DFT results

According to r²SCAN+SOC, ThAl3 (space group P63/mmc) has a volume of 21.2 Å³/atom.
At the rev-vdW-DF2 level, an atomically thin sheet of anhydrous lithium hydroxide (space group P4/nmm) (N = 3 layers) shows an energy of cleavage of 0.26 J/m^2.
At the LDA level, an atomically thin sheet of barium lead tin fluoride BaPbSn2F8 (space group C2/m) (N = 2 layers) shows a conduction band minimum below the vacuum level of 2.31 eV.
In experiments on bulk GaN (zincblende, F-43m), the band gap is 3.23 eV (direct, modulated photoreflectance). At the HSE06@PBE level, the zincblende gallium(III) nitride(110) surface (d_slab = 4.8 Å) shows a computed band-gap energy of 2.43 eV.
At the rigid-ion Morse (force field) level, SiGeO4 (space group P6_3mc) shows a volume of 18.9 Å³/atom.
Measurements on Pd3Fe (Pm-3m) find a saturation moment per atom of 1 μB (Cu3Au type, approximate value). At the GGA-PBEsol level, L12 Pd3Fe shows a magnetic moment per atom of 1.08 μB/atom.
According to HSE, a neutral Cs interstitial in Cs6CdZnBr10 (space group I-42m) (36-atom cell) has a computed widest band gap in the vicinity of the Fermi level of 2.704 eV, a computed HOMO-LUMO energy gap ΔE_HL of 1.100 eV, a M_tot per cell of 1 μB and a maximum site-projected spin moment of 0.269 μB.
When undoped SiO2 (quartz, P3121) is measured, the band gap is 9.0 eV (approximate). At the HSE level, neutral V_O (site 4 of 4) in silicon dioxide (space group P2_1) (periodic cell with 36 atoms) shows a computed widest band gap in the vicinity of the Fermi level of 6.898 eV and a computed HOMO-LUMO energy gap ΔE_HL of 6.898 eV.
At the r²SCAN+rVV10 level, an atomically thin sheet of SnMoS2Se2 (space group Pm) (N = 2 layers) shows an energy of cleavage of 0.37 J/m^2.
Experiment gives BaTe (cubic, Fm-3m) an electron affinity of 1.43 eV (298 K). According to GGA-PBE, the B1 barium monotelluride(110) surface (d_slab = 9.8 Å) has a conduction band minimum below the vacuum level of 1.59 eV.
According to PET-MAD-S 1.6 (machine-learned potential), HfTiO4 (space group P21/m) has a volume of 10.8 Å³/atom.
According to r²SCAN, neutral V_As in calcium gold arsenide CaAuAs (space group P6_3/mmc) (periodic cell with 24 atoms) has a mean outward relaxation of the nearest neighbours around the defect of -0.173 Å and a maximum host-atom displacement Δr_max of 0.173 Å.
According to GGA-PBEsol, Sb_Se in beta-silver bismuth diselenide (7.14% Sb-doped) has a computed HOMO-LUMO energy gap ΔE_HL of 0.000 eV.
At the PET-OMat-S (machine-learned potential) level, the titanium palladium germanide TiPdGe (space group P-62m) shows a formation enthalpy of -0.67 eV atom⁻¹.
According to GGA-PBE, the (11-20) face of hafnium zirconium carbide HfZrC2 (space group R-3m) (d_slab = 5.0 Å) has a surface formation energy of 3.49 J/m^2.
According to r²SCAN, the (100) face of vanadium tungsten nitride VWN2 (space group Imm2) (d_slab = 7.0 Å) has a nearest-neighbor distance averaged over all atoms of 2.042 Å, a geometric slab thickness excluding atomic radii of 5.431 Å and a minimum interatomic distance of 1.963 Å.
According to GGA-PBE, neutral Y_Mg in magnesium yttrium telluride MgY2Te4 (space group P-6m2) (periodic cell with 28 atoms) (remark: doubtful) has a M_tot per cell of 0.981 μB.
According to GGA-PBEsol, chalcopyrite InGaP2 has a formation enthalpy of -0.30 eV atom⁻¹.
According to GGA-PBEsol, the rocksalt hafnium mononitride(001) surface (space group Fm-3m) (d_slab = 11.2 Å) has a surface formation energy of 1.73 J/m^2.
According to GGA-PBEsol, the intermetallic Ru2CoPtAl4(110) surface (space group P4/mmm) (d_slab = 8.4 Å) has a computed band-gap energy of 0.00 eV.
At the r²SCAN level, the Sn2Sb2SeTe4(010) surface (space group Cm) (d_slab = 6.1 Å) shows a computed band-gap energy of 0.58 eV.
Experiment gives NaCl (Fm-3m) a band gap of 8.5 eV. According to HSE06@PBE, halite (table salt) has a computed band-gap energy of 6.30 eV.
According to GGA-PBEsol, the (11-20) surface of GaAlO3 (space group R3c) (9.8 Å film) has a nearest-neighbor distance averaged over all atoms of 1.858 Å, a geometric slab thickness excluding atomic radii of 9.343 Å and a minimum interatomic distance of 1.759 Å.
According to GGA-PBEsol, neutral Cu_Al in delafossite copper(I) aluminate (space group R-3m) (biaxially strained by +0.8% in the (0001) plane, cell of 28 atoms) has a M_tot per cell of 2 μB and a maximum site-projected spin moment of 0.748 μB.
According to PW91, intermetallic Nb4NiSn (space group P4/mcc) has a DOS within ~0.4 eV of E_F of 0.939 states/eV per atom.
At the GGA-PBE level, Ga substituting for Ge (site 2 of 2) in HfZrGe2O8 (space group I-4) (1 in 4) shows a cell parameter a of 4.934 Å, a c lattice constant of 10.64 Å, a ⟨d_NN⟩ (dopant site, 4-fold coordination) of 1.879 Å and a volume change per atom of 0.879 %.
At the RPBE level, the (11-20) surface of NiAs-type CrTe (space group P63/mmc) (8.2 Å film) shows a magnetic moment per atom of 2.00 μB/atom.
Experimentally, SnS2 (P-3m1) has an ionisation energy of 6.44 eV (single crystal, 300 K, slight surface contamination, possible band bending, XPS). According to B3LYP, a sheet of 2H-SnS2 (space group P-3m1) (1 layer) has a valence band maximum below the vacuum level of 7.48 eV.
At the PBE+D3(BJ) level, neutral V_Zr in zirconium molybdenum sulfide ZrMoS4 (space group Pmma) (pure-element reservoirs, 24-atom supercell) shows an E_form of 6.62 eV.
At the LDA level, an atomically thin sheet of InSb3Te6 (space group Cm) (N = 2 layers) (remark: doubtful) shows a conduction band minimum below the vacuum level of 4.72 eV.
In the lab, MnRh (tetragonal CuAu (L1_0) type, P4/mmm) shows an ordered moment of 2.3 μB (for Mn, 77 K, neutron diffraction). At the LDA level, CsCl-type MnRh shows a DOS within ~0.2 eV of E_F of 0.789 states/eV per atom, an average Fermi velocity of 4.330 10⁵ m/s, a near-E_F spin polarization of 64.76 % and a maximum site-projected spin moment of 3.195 μB.
According to GGA-PBEsol, the (100) face of gallium aluminum antimonide Ga4AlSb5 (space group Imm2) (d_slab = 6.5 Å) has a surface formation energy of 0.61 J/m^2.